Simulation summary

formula; symmetry; system; measured; method; remark; result
orthorhombic GaY; Cmcm; -; volume 23.79 Å³/atom (diffraction); r2SCAN+rVV10; -; volume 23.6 Å³ per atom
orthorhombic Zr2ScSb; Cmcm; -; -; r2SCAN; -; energy of the cheapest swap of two unlike atoms 0.40 eV
orthorhombic Ru2LaB2(111) slab; Fddd; -; -; the study of adsorption in HSE06 (starting from r2SCAN's structures); -; adsorption energy of H by HSE06 -0.974 eV
TmVO4; I41/amd; -; -; r2SCAN; -; formation energy -3.33 eV per atom
orthorhombic Al2Ba5Si2; Immm; NM calculation; -; r2SCAN; -; "density 3.85 g/cm³; cohesive energy 3.29 eV/atom; states at Fermi level 0.759 per eV per atom"
Gd5Ru2O12; C2/m; neutral O vacancy, O-rich; -; r2SCAN; -; formation energy 3.68 eV
Er4OsBr4; C2/c; -; -; r2SCAN; 4f levels left out; computed least direct gap 0.98 eV
cubic InMg3La4; Im-3m; -; -; r2SCAN; -; bulk modulus 38 GPa